First-principles data

With DFT (PBEsol), we obtain for orthorhombic TiMoPt4 (Pmmm, No. 47) a ΔEf of -0.7 eV atom⁻¹. Calculations on rhombohedral InAl4N2As3 (R3m, No. 160) with revTPSS (remark: doubtful: it includes the strain energy of another functional's geometry) yield a ΔEf of -0.2 eV atom⁻¹. With DFT-LDA, we obtain for tetragonal CoPt2Ni (P4/mmm, No. 123) (remark: doubtful: it includes the strain energy of another functional's geometry) a ΔEf of -0.1 eV atom⁻¹. Calculations on monoclinic Ga3AlN3P (Pm, No. 6) with WC (remark: doubtful: it includes the strain energy of another functional's geometry) yield a ΔEf of -0.5 eV atom⁻¹. Calculations on monoclinic Sr3RuO6 (C2/m, No. 12) with MACE-MPA-0 (machine-learned potential) yield a ΔEf of -2.3 eV atom⁻¹. Calculations on LuTi2Ir2 (I4/mmm) with r²SCAN+rVV10 yield a ΔEf of -0.9 eV atom⁻¹. Calculations on monoclinic PbMgSSe (P2/m, No. 10) with OFR2 (remark: doubtful: it includes the strain energy of another functional's geometry) yield a ΔEf of -0.9 eV atom⁻¹. With DFT (PBEsol), we obtain for tetragonal AgHg2GaTe4 (I-4, No. 82) a ΔEf of -0.2 eV atom⁻¹. Calculations on tetragonal ordered PbZr0.5Ti0.5O3 (P4/mmm, No. 123) with MACE-MPA-0 (machine-learned potential) yield a ΔEf of -2.5 eV atom⁻¹. With r2SCAN meta-GGA, we obtain for rhombohedral ordered Hg0.75Mg0.25Se0.5Te0.5 (R3m, No. 160) a ΔEf of -0.5 eV atom⁻¹. With rVV10, we obtain for monoclinic C2H4Bi4 (Cc, No. 9) a ΔEf of 0.3 eV atom⁻¹. Calculations on rhombohedral MgLa2PbO6 (R-3, No. 148) with DFT (PBEsol) yield a ΔEf of -2.6 eV atom⁻¹. With vdW-DF-C09, we obtain for orthorhombic Mg3YLu2Co2Au (Amm2, No. 38) (remark: doubtful: it includes the strain energy of another functional's geometry) a ΔEf of -0.3 eV atom⁻¹. Calculations on tetragonal Cu8Ga (I4/mmm, No. 139) with r²SCAN+rVV10 yield a ΔEf of 0.0 eV atom⁻¹. With MS-B86bl, we obtain for orthorhombic V2FeC2 (Cmc2_1, No. 36) (remark: doubtful: it includes the strain energy of another functional's geometry) a ΔEf of -0.2 eV atom⁻¹. With rVV10, we obtain for triclinic C14N2H6SeO (P1, No. 1) a ΔEf of -0.1 eV atom⁻¹. Calculations on Cr4AgHgSe8 (F-43m) with r2SCAN meta-GGA yield a ΔEf of -0.7 eV atom⁻¹. Calculations on tetragonal Cs2AgPbBr5Cl (I4mm, No. 107) with HSE06 hybrid DFT yield a ΔEf of -1.3 eV atom⁻¹. With DFT-LDA, we obtain for CrFe2Ru (I4/mmm) (remark: doubtful: it includes the strain energy of another functional's geometry) a ΔEf of 0.0 eV atom⁻¹. With r2SCAN meta-GGA, we obtain for tetragonal EuCuAs (P4/nmm, No. 129) (remark: doubtful: it includes the strain energy of another functional's geometry) a ΔEf of -0.9 eV atom⁻¹. Calculations on tetragonal ZrPt2Ga (P4_2/mmc, No. 131) with SevenNet-0 (machine-learned potential) yield a ΔEf of -0.8 eV atom⁻¹. With DFT-LDA, we obtain for rhombohedral AlB4P3As2 (R3m, No. 160) (remark: doubtful: it includes the strain energy of another functional's geometry) a ΔEf of -0.2 eV atom⁻¹. With WC, we obtain for tetragonal Ca3Sc2O6 (I4/mmm, No. 139) a ΔEf of -3.3 eV atom⁻¹. Calculations on orthorhombic Ti5CrMn6 (Immm, No. 71) with DFT (PBEsol) yield a ΔEf of -0.3 eV atom⁻¹. Calculations on tetragonal Pt5Zn (P4/mmm, No. 123) with MS-B86bl yield a ΔEf of -0.2 eV atom⁻¹. Calculations on tetragonal Rb2UO4 (rubidium uranate) (I4/mmm, No. 139) with revTPSS yield a ΔEf of -2.6 eV atom⁻¹. As measured, it has a formation enthalpy of -1923 kJ/mol (298.15 K, solution calorimetry). Calculations on Ba3Ga4Ge2 (C2/m) with SevenNet-l3i5 (machine-learned potential) yield a ΔEf of -0.5 eV atom⁻¹. With PET-OMat-S (machine-learned potential), we obtain for monoclinic Y2Mn2Ga2Ge (C2/m, No. 12) a ΔEf of -0.4 eV atom⁻¹. Calculations on CsSnI2Br (Pmmm) (started as P21/m) with DFT (PBEsol) yield a ΔEf of -1.2 eV atom⁻¹. Calculations on triclinic Pd7Al (P-1, No. 2) with MS-B86bl (remark: doubtful: it includes the strain energy of another functional's geometry) yield a ΔEf of -0.4 eV atom⁻¹. With DFT (PBEsol), we obtain for Cs2TeAt6 (I4/mmm) a ΔEf of -0.9 eV atom⁻¹. Calculations on MnMoO4 (P4/nbm) with LAK (remark: not the ground state; doubtful: it includes the strain energy of another functional's geometry) yield a ΔEf of -2.2 eV atom⁻¹. Experimentally, MnMoO4 (C2/m) has a formation enthalpy of -284.8 kcal/mol, or -2.058 eV/atom (298 K, solution calorimetry).